[r²SCAN] Ba3Ga2Sn2 (Immm): elastic constant (C11) = 76.4 GPa, elastic constant (C12) = 15.6 GPa, elastic constant (C13) = 17.3 GPa, elastic constant (C22) = 62.6 GPa, elastic constant (C23) = 18.8 GPa, elastic constant (C33) = 61.9 GPa
[r²SCAN] Na2Mg2P3O9N (P213): volume = 11.6 Å³ per atom; vs experimental value: volume 11.62 Å³/atom (300 K, diffraction)
[r²SCAN] Ruddlesden-Popper SrLa2Al2O7 (I4/mmm): distance to the next valence band = 0.00 eV
[r²SCAN+rVV10] BaSn2Bi2 (R-3m): field gradient Vzz (Bi) = -22.3 ×10²¹ V/m², field gradient's asymmetry (Bi) = 0.00, quadrupole coupling size (Bi) = 227 MHz, highest NQR line (Bi) = 37.9 MHz
[r²SCAN+U] Rb2LiPuI5 (Cmc21): volume = 42.8 Å³ per atom
[r²SCAN+U] Sr6AlMo3O14 (C2): elastic constant (C46) = -4.9 GPa
[r²SCAN] Y3Ag4Sn2Si2 (Immm): states at the Fermi level per eV per atom of its element (Y 4d) = 0.46, states at the Fermi level per eV per atom of its element (Ag 4d) = 0.045, states at the Fermi level per eV per atom of its element (Sn 5s) = 0.018, states at the Fermi level per eV per atom of its element (Sn 5p) = 0.26, states at the Fermi level per eV per atom of its element (Si 3p) = 0.097
[r²SCAN] SrAg2ZnSn (Imm2): interband ε2 (3 eV) = 6.4, interband ε2 (5 eV) = 4.4
[r²SCAN] V8GaC4 (C2/m): electrons per atom (filled shells, C 2p) = 3.3, band centre from the Fermi level (filled shells, C 2p) = -4.57 eV
[r²SCAN+U] NiMnIO6 (C2/c): energy above hull = 79 meV/atom, density = 5.79 g/cm³, formation energy with spin-orbit coupling = -0.990 eV/atom
[r²SCAN] MoSnSb (Fddd): plasma frequency = 2.98 eV, rms Fermi velocity = 3.08 ×10⁵ m/s, resistivity times mean free path = 19.0 ×10⁻¹⁶ Ω m², lowest plasma frequency = 2.20 eV, highest plasma frequency = 3.53 eV, resistivity times mean free path along best axis = 14.4 ×10⁻¹⁶ Ω m²
[r²SCAN+rVV10] BiIn4Te3 (I4/mmm): field gradient Vzz (Bi) = 3.16 ×10²¹ V/m², field gradient's asymmetry (Bi) = 0.00, quadrupole coupling size (Bi) = 32.2 MHz, highest NQR line (Bi) = 5.37 MHz
[r²SCAN] Ti6Nb2Mo (P-3m1): formation energy = 0.03 eV per atom
[r²SCAN] KZn3(CO3)4 (R32): electrons per atom (filled shells, O 2p) = 4.8, band centre from the Fermi level (filled shells, O 2p) = -3.53 eV
[r²SCAN] Ni3Zn2B (C2/m): electrons per atom (filled shells, Ni 3d) = 8.9, band centre from the Fermi level (filled shells, Ni 3d) = -2.26 eV, electrons per atom (filled shells, Zn 3d) = 10, band centre from the Fermi level (filled shells, Zn 3d) = -7.65 eV, electrons per atom (filled shells, B 2p) = 2.8, band centre from the Fermi level (filled shells, B 2p) = -4.97 eV
[r²SCAN] Sc3Ga2Ge3 (I4cm): field gradient Vzz (Ga) = 1.90 ×10²¹ V/m², field gradient's asymmetry (Ga) = 0.42, quadrupole coupling size (Ga) = 7.86 MHz, highest NQR line (Ga) = 4.04 MHz
[r²SCAN] TiIrCu (Cmcm): permittivity at 633 nm (ε1) = 2.3, permittivity at 633 nm (ε2) = 22
[r²SCAN+rVV10] NaTlS3 (Cm): nearest neighbours (S–S) = 2.10 Å, nearest neighbours (Na–S) = 2.81 Å, nearest neighbours (Tl–S) = 3.06 Å
[r²SCAN] Rh5Ir (Amm2), iridium-193 Mössbauer spectra: isomer shift against Ir metal (Ir) = 0.57 mm/s
[r²SCAN] Ba4Ga2Al3 (C2/m): resistivity times mean free path along worst axis = 40.7 ×10⁻¹⁶ Ω m², spin polarisation of current = -3 %
[r²SCAN] CaCrIrO6 (P-31c): largest spin moment within a sphere = 1.58 μB
[r²SCAN] Ba6Ru2ON6 (R-3): field gradient Vzz (Ba) = -9.66 ×10²¹ V/m², field gradient's asymmetry (Ba) = 0.59, quadrupole coupling size (Ba) = 55.1 MHz, highest NQR line (Ba) = 29.1 MHz, field gradient Vzz (Ru) = 4.91 ×10²¹ V/m², field gradient's asymmetry (Ru) = 0.00
[r²SCAN] Hf2TiGa (P4/mmm): plasma frequency = 3.06 eV, rms Fermi velocity = 3.02 ×10⁵ m/s, resistivity times mean free path = 16.7 ×10⁻¹⁶ Ω m², lowest plasma frequency = 2.94 eV, highest plasma frequency = 3.12 eV, resistivity times mean free path along best axis = 16.3 ×10⁻¹⁶ Ω m²
[r²SCAN] TlPbCuAs2S5 (P-1): formation energy = -0.36 eV per atom